First-principles data

At the rSCAN level, SnGe$_{7}$ (Pmm2, orthorhombic) shows a computed band gap of 0.00 eV. In the lab, SnGe7 (alloy, Fd-3m) shows a band gap of 0.49 eV (film, 4 K, photoluminescence peak). At the HSE level, RuRh2Pt (I4/mmm) shows a computed band gap of 0.00 eV.